DFT results

We ran PBEsol on Al1 C1 Ta3 in Pm$\bar{3}$m and found that its formation energy per atom is -0.14 eV per atom.
We ran PBEsol on Hf3 Se8 Ta2 Te2 in P3m1 (at 2 GPa) and found that its near-Fermi-level density of states (DOS, window half-width ≈ 0.4 eV) is 0.380 states/eV per atom.
We ran PBE on Hf3SiO8 in Pmm2 and found that its cell volume per atom is 11.0 Å3/atom.
When Ga3As2Sb in I-4m2 is calculated with PBE+D4, the cell volume per atom is 24.8 Å3/atom.
We ran PBE on Hf1 N2 Ru1 in P$\bar{6}$m2 and found that its near-Fermi-level density of states (DOS, window half-width ≈ 0.2 eV) is 0.716 states/eV per atom and its mean magnitude of the group velocity on the Fermi surface is 2.681 10⁵ m/s.
We ran rSCAN on nickelous oxide in R$\bar{3}$m (remark: doubtful: it includes the strain energy of another functional's geometry) and found that its formation energy per atom is -1.18 eV per atom. When NiO (R-3m) is measured, the formation enthalpy is -239.7 kJ/mol (powder, 298 K, experimental value from Kubaschewski's thermochemical tables).
We ran PBEsol on Ge1 O8 Si3 in Pmmm and found that its E − E(Immm ordering) is 7.859 meV/atom.
We ran PBE on ZrSi2CGe2 in P3m1 and found that its near-Fermi-level density of states (DOS, window half-width ≈ 0.2 eV) is 0.472 states/eV per atom.
We ran LDA on Hf1 Ti2 W8 Zr1 in P3m1 (+1.2% biaxial strain in the (0001) plane) and found that its near-Fermi-level density of states (DOS, window half-width ≈ 0.4 eV) is 0.602 states/eV per atom.
When Co1 Ni1 Pd1 Si8 W1 in R3m is calculated with PET-OMat-S (machine-learned potential), the formation energy per atom is -0.20 eV per atom.
When Pb2 S1 Se1 in P$\bar{4}$m2 is calculated with PBEsol+SOC, the theoretical minimum direct band gap is 0.747 eV. In experiments on PbS0.5Se0.5 (alloy, Fm-3m), the band gap is 0.33 eV (300 K).
We ran PBE on an isolated sheet of Ge1 Sb2 Se4 (-2% uniaxial strain in its plane, at right angles to a shortest lattice vector) (remark: doubtful) and found that its ionization potential (IP) is 4.77 eV.